{"formula": "PdYP", "sg": "#194", "case": "biaxial ε_∥ = +2%, (0001) plane", "xc": "PET-OMat-S (machine-learned potential)", "remark": "without LO-TO splitting", "highest-frequency Γ mode without LO–TO splitting [1/cm]": 274}
{"formula": "In2S3", "sg": "#15", "xc": "GGA-PBEsol", "atomic volume [Å3/atom]": 23, "lab value": "In2S3 (R-3c): volume = 21.83 Å³/atom (diffraction)"}
{"formula": "PtZr2Si2", "sg": "#71", "xc": "LDA", "atomic volume [Å3/atom]": 16}
{"formula": "VRuPtAu", "sg": "Pmmm", "case": "-3% biaxial strain in the (100) plane", "xc": "PBEsol+DMFT", "calculated band gap [eV]": 0.0}
{"formula": "Ta8CoSi3", "sg": "P422", "xc": "LDA", "remark": "doubtful: it includes the strain energy of another functional's geometry", "ΔH_mix relative to Ta2Si (I4/mcm) and Ta2Co (I4/mcm) [meV atom⁻¹]": -24.77}
{"formula": "Al2GaN3", "sg": "#139", "case": "biaxial ε_∥ = -0.8%, (001) plane", "xc": "r²SCAN", "strain energy [meV atom⁻¹]": 1.656, "⟨σ_∥⟩ (tension positive) [GPa]": -3.841}
{"formula": "Co2Mn2YLaAs4", "sg": "#21", "case": "in the unit cell of LaYMn2Co2P4", "xc": "PBEsol+SOC", "density of states N(E) averaged over approximately E_F ± 0.2 eV [states/eV per atom]": 0.532}
{"formula": "In2RuFeSc2", "sg": "#38", "xc": "r²SCAN", "remark": "doubtful: the gap is so narrow that the bands may be inverted", "average electron effective mass [m0]": 6.79}
{"formula": "HfZn6O8", "sg": "#225", "xc": "GGA-PBEsol", "hole eff. mass (directional harmonic avg.) [m0]": 0.852, "VRH shear modulus G [GPa]": 56.20, "Young's modulus E in the Hill approximation [GPa]": 150.1, "single-crystal elastic constant C11 [GPa]": 205.2, "single-crystal elastic constant C12 [GPa]": 125.0}
{"formula": "ThCr2Si2-type Co2SrSi2", "case": "biaxial ε_∥ = -1%, (001) plane", "xc": "HSE", "atomic volume [Å3/atom]": 16}
{"formula": "TaCu3S3Te", "sg": "#160", "xc": "GW (G0W0 from HSE06)", "calculated minimum vertical band gap [eV]": 3.320}
{"formula": "Au2Co2Mo", "sg": "#164", "xc": "EAM (force field)", "atomic volume [Å3/atom]": 15}